hafnium indium carbide MAX phase [P6₃/mmc, No. 194]
functional: PW91
electronic DOS in a window of about ±0.2 eV centered on the Fermi energy: 0.252 states/eV per atom

Na-Mg-Ta compound NaMg₁₄Ta [P6̄m2, No. 187]
functional: SCAN
volume per atom: 22.1 A^3/atom

hafnium tin oxide (HfSnO₄) [I4₁/a, No. 88]
functional: optB86b-vdW
effective mass of electrons: 0.39 mₑ

ZrTiGe₂Si₂ [P2, No. 3], +0.5% biaxial strain in the (001) plane
functional: r2SCAN
theoretical bandgap energy: 0.00 eV

SiSn [P63mc]
functional: GFN1-xTB (tight binding)
lowest zone-center optical phonon frequency (negative if imaginary): 25.24 cm^-1

AsP, sheet, +1.5% biaxial strain in its plane
functional: HSE06@PBE
theoretical bandgap energy: 1.44 eV

Ba-Pb compound BaPb [Cmcm, No. 63]
functional: LDA
remark: doubtful
⟨vF⟩: 3.813 10⁵ m/s

yttrium gallium aluminum nitride (YGaAl₂N₄) [P4̄2m, No. 111], -0.5% uniaxial strain along [001]
functional: HSE06@PBE
theoretical min. direct gap: 3.803 eV

Co [Fm-3m]
functional: r2SCAN
volume per atom: 10.8 A^3/atom
experiment: volume = 11.13 Å³/atom (291 K, diffraction)

Sn₂SSe [Fd3̄m, No. 227]
functional: WC
remark: doubtful: it includes the strain energy of another functional's geometry
energy per atom referenced to the R3̄m atomic arrangement: -0.003 meV/atom

W₃VS₇Se [P3m1, No. 156]
functional: LDA
magnetic moment: 0.03 μ_B/atom

Au-Ga compound AuGa₃ [Amm2, No. 38]
functional: PBE
volume per atom: 18.9 A^3/atom

VWC [Pmn21], +0.8% uniaxial strain along [100]
functional: r2SCAN
theoretical bandgap energy: 0.00 eV

CuAu-ordered GaInP₂
functional: GFN1-xTB (tight binding)
remark: without LO-TO splitting
highest phonon wavenumber at q = 0 (without LO–TO splitting): 334 cm^-1
experiment: GaInP2 (alloy, F-43m): highest zone-centre phonon = 372 cm⁻¹ (infrared transmission)

tin dioxide [I4/m, No. 87], +0.8% uniaxial strain along [001]
functional: mBJ
theoretical min. direct gap: 3.299 eV
experiment: SnO2 (P42/mnm): band gap = 3.5 eV (n-type electrode)

SnSi2 [P3m1]
functional: r2SCAN
heat of formation: 0.16 eV/atom

SiC₃ [P4̄m2, No. 115]
functional: PBEsol
volume per atom: 8.0 A^3/atom

Ni-Au-Cu-Sn compound Ni₆AuCu₂Sn₃ [Immm, No. 71]
functional: MACE-MPA-0 (machine-learned potential)
incompressibility: 151 GPa

WMoGe₂Si₂ [Cm, No. 8]
functional: PBEsol
heat of formation: -0.31 eV/atom

GeSi₄ [Cm, No. 8]
functional: SevenNet-0 (machine-learned potential)
heat of formation: -0.01 eV/atom

scandium aluminate [R3c, No. 161]
functional: RPBE
remark: doubtful
effective mass of electrons: 2.73 mₑ

Pr-Au-Cd compound PrAu₂Cd [Fm3̄m, No. 225]
functional: r2SCAN
remark: not the ground state
theoretical bandgap energy: 0.00 eV

Sc-Pd compound ScPd₅ [F4̄3m, No. 216]
functional: optB88-vdW
remark: doubtful: it includes the strain energy of another functional's geometry
heat of formation: -0.44 eV/atom

W₄S₃Se₅ [Cm, No. 8], +1.5% biaxial strain in the (100) plane
functional: GFN1-xTB (tight binding)
effective mass of electrons: 0.68 mₑ

BiNbO4 [Cmmm]
functional: PBE
remark: without LO-TO splitting
highest phonon wavenumber at q = 0 (without LO–TO splitting): 717 cm^-1
experiment: BiNbO4 (Pnna): highest zone-centre phonon = 894 cm⁻¹ (powder, Raman scattering at room temperature)

Fe-Pd-Ni-Al compound FePd₃Ni₃Al [P4̄m2, No. 115]
functional: AM05
electronic DOS in a window of about ±0.2 eV centered on the Fermi energy: 0.774 states/eV per atom
spin polarisation near the Fermi level: -39.50 %
largest atomic spin magnetic moment: 3.048 Bohr magnetons

AlBN2 [Cm], +1% biaxial strain in the (001) plane, other dimensions held
functional: r²SCAN+rVV10
remark: doubtful
harmonic mean of the directional hole effective masses: 0.960 mₑ

SnSi₄Ge₅ [I4̄, No. 82]
functional: GLLB-SC
remark: doubtful
effective mass of electrons: 0.27 mₑ

smithsonite (zinc carbonate)
functional: LDA
effective mass of electrons: 0.68 mₑ

barium manganite [P6₃mc, No. 186], spins alternating (0001) planes
functional: PBE
magnetic moment: 0.00 μ_B/atom

Bi₄TeSe₃ [R3̄m, No. 166], +1% biaxial strain in the (0001) plane
functional: LDA
volume per atom: 28.1 A^3/atom

cubic CaZrO3 [Pm-3m]
functional: r2SCAN
remark: doubtful
harmonic mean of the directional hole effective masses: 1.290 mₑ